| compound | space group | case | measured | method | result |
|---|---|---|---|---|---|
| Sr$_{4}$O$_{3}$ | P4/nmm, tetragonal | - | - | r2SCAN | volume 22.7 Å³/atom |
| zinc titanium nitride | P3m1, trigonal | - | - | r2SCANh | total magnetic moment per atom 0.00 μ_B/atom |
| monoclinic ZrO2 | P21/c | - | density = 5.7 g/cm³ (monoclinic), cohesive energy = 7.59 eV per atom (atomization enthalpy at 298 K, from measured heats, thermochemical cycle) | r2SCAN | crystallographic density D$_{x}$ 5.78 g cm⁻³; decomposition energy (negative if stable) -364 meV atom⁻¹; atomization energy per atom 7.53 eV/atom |
| Ir$_{2}$CeBa$_{4}$O$_{12}$ | R$\bar{3}$m, rhombohedral | - | - | r2SCAN | bulk modulus B 108 GPa |
| SnZnCu | F$\bar{4}$3m, cubic | - | - | r2SCAN | heat of formation -0.01 eV/atom |
| TaSrSO$_{7}$ | P$\bar{1}$, triclinic | - | - | r2SCAN | total magnetic moment per atom 0.00 μ_B/atom |
| ZnMn3Te4 | P-3m1 | - | - | HSE06 | theoretical band gap 1.26 eV |
| sodium niobate | P6$_{3}$/mmc, hexagonal | - | NaNbO3 (Pbcm): band gap = 3.48 eV | DD-r2SCANH with spin-orbit coupling | theoretical band gap 4.06 eV |
| lithium tetraiodoindate | P2$_{1}$/c, monoclinic | - | - | r2SCAN+rVV10 | theoretical band gap 2.63 eV |
| vanadium sesquioxide | Pbca, orthorhombic | - | V2O3 (karelianite, R-3c): bulk modulus = 175 GPa (isothermal, high-pressure XRD) | r2SCAN+U | bulk modulus B 217 GPa |
| tetradymite (Bi$_{2}$Te$_{2}$S) | - | - | band gap = 0.22 eV (polycrystal, from the Seebeck coefficient against temperature) | r2SCAN+D4 | theoretical smallest valence-to-conduction band separation at the same k-point 0.68 eV |
| IrCaO$_{3}$F | P2$_{1}$/c, monoclinic | - | - | r2SCAN | crystallographic density D$_{x}$ 6.53 g cm⁻³; decomposition energy (negative if stable) 105 meV atom⁻¹; atomization energy per atom 5.12 eV/atom |
| manganese ferrite | R3m, rhombohedral | - | MnFe2O4 (Fd-3m): volume = 10.96 Å³/atom (diffraction) | r2SCAN+U+rVV10 | volume 11.5 Å³/atom |
| Mg$_{2}$Si$_{3}$Te$_{6}$S$_{2}$ | Fmm2, orthorhombic | - | - | HSE06 | theoretical smallest valence-to-conduction band separation at the same k-point 1.81 eV; theoretical E$_{g}$ (with SOC) 1.82 eV |
| Fe$_{2}$Mg$_{8}$O$_{11}$ | P$\bar{1}$, triclinic | - | - | r2SCAN | total magnetic moment per atom 0.00 μ_B/atom |
| LaSr | P$\bar{3}$, trigonal | - | - | r2SCAN | largest site-resolved magnetic moment 0.18 Bohr magnetons; J$_{s}$ 0.00 T; abs((N_↑ − N_↓)/(N_↑ + N_↓)) at E$_{F}$ 1 % |
| Rh3Zn9As7 | P1 | no spin | - | r2SCAN+rVV10 | heat of formation -0.22 eV/atom |
| SrP$_{2}$Se$_{7}$ | P2$_{1}$, monoclinic | no spin | - | r2SCAN | crystallographic density D$_{x}$ 3.97 g cm⁻³; atomization energy per atom 3.15 eV/atom |
| Fe$_{2}$YGe$_{2}$ | I4/mmm, tetragonal | double counting: fixed, bands: r2scan, kelvin: 600 | Fe2YGe2 (I4/mmm): band gap = 0 eV (a metal, no gap) | r2SCAN+DMFT at 600 K with a fixed double counting, paramagnetic | gap in the paramagnetic DMFT spectral function 0.0 eV; largest long-lived local moment of the paramagnet along a single axis from dynamical mean-field theory 1.44 Bohr magnetons; largest equal-time local moment along one axis in DMFT 2.18 Bohr magnetons |
| SrW2O7 | Cmc21 | - | - | r2SCAN | heat of formation -2.58 eV/atom |
| FeNi2Ge3 | Pnma | (120) surface | - | r2SCAN | workfunction 4.69 eV |
| C$_{26}$H$_{26}$O$_{2}$N$_{10}$S$_{14}$ | P$\bar{1}$, triclinic | (001) face | - | r2SCAN+rVV10 | E$_{vac}$ − E$_{VBM}$ 6.20 eV |
| CoKCsH$_{3}$ | P3m1, trigonal | - | - | r2SCAN | largest site-resolved magnetic moment 1.77 Bohr magnetons; J$_{s}$ 0.09 T; abs((N_↑ − N_↓)/(N_↑ + N_↓)) at E$_{F}$ 33 % |
| BeSiO3 | C2/m | - | - | HSE06 | theoretical band gap 7.75 eV |
| CuVSi$_{2}$ | P4/nmm, tetragonal | - | - | r2SCAN | heat of formation -0.32 eV/atom |
| MoGe$_{3}$P$_{5}$ | P$\bar{1}$, triclinic | - | - | r2SCAN | crystallographic density D$_{x}$ 4.76 g cm⁻³; decomposition energy (negative if stable) 88 meV atom⁻¹; atomization energy per atom 3.94 eV/atom; D(E$_{F}$) 0.05 per eV per atom |
| Al$_{3}$MnCa$_{2}$ | P6$_{3}$/mmc, hexagonal | - | - | r2SCAN | crystallographic density D$_{x}$ 2.85 g cm⁻³; decomposition energy (negative if stable) -21 meV atom⁻¹; atomization energy per atom 3.35 eV/atom; D(E$_{F}$) 0.29 per eV per atom |
| Pd$_{3}$CoSc$_{4}$Sb$_{4}$ | P$\bar{4}$3m, cubic | double counting: fixed, bands: pbesol, kelvin: 600 | - | PBEsol+DMFT at 600 K with a fixed double counting, paramagnetic | gap in the paramagnetic DMFT spectral function 0.0 eV; ratio of the DMFT effective mass to the band mass 1.24; DMFT Sommerfeld coefficient C$_{el}$/T per formula unit 20.2 mJ/(mol K²); largest long-lived local moment of the paramagnet along a single axis from dynamical mean-field theory 0.33 Bohr magnetons; largest equal-time local moment along one axis in DMFT 1.38 Bohr magnetons |
| Si$_{3}$As$_{16}$ | I$\bar{4}$2d, tetragonal | - | - | r2SCAN | volume 50.4 Å³/atom |
| SnCoF$_{4}$ | P2$_{1}$/c, monoclinic | - | - | r2SCAN+U+rVV10 | theoretical smallest valence-to-conduction band separation at the same k-point 3.20 eV |
| ReCr$_{2}$SrO$_{6}$ | R$\bar{3}$, rhombohedral | - | - | r2SCAN+U | bulk modulus B 106 GPa |
| NiAs-type SnIr | P6$_{3}$/mmc, hexagonal | - | - | r2SCAN | shear modulus G 63 GPa; Young's modulus (Y) 169 GPa |